Crystal, Space group, System, experimental value, Theory, Average volume per atom [Å^3/atom]
In1 S3 Ti2, P-3m1, -, -, PET-OMat-S (machine-learned potential), 19.4
Ta2Nb2V3N7, C2/m, -1.2% biaxial strain in the (001) plane, -, DFT (r2SCAN), 9.9
Cs2SnGeBr3Cl3, Pmmm, -3% biaxial strain in the (001) plane, -, DFT (PBEsol), 31.4
Ti3MoN2, Imm2, -1.5% uniaxial strain along [010], -, DFT-LDA, 11.8
zinc-blende GaSb, F-43m, -, -, DFT (PBE), 30.0
Cd1 Hg1 S1 Te1, P3m1, -, -, DFT (PBEsol), 29.7
Ga1 In3 Se4, Cmmm, +3% uniaxial strain along [001], -, MACE-MPA-0 (machine-learned potential), 25.6
cubic SrSnO3, Pm-3m, -, SrSnO3 (Pnma): volume = 13.13 Å³/atom (diffraction), LAK, 13.7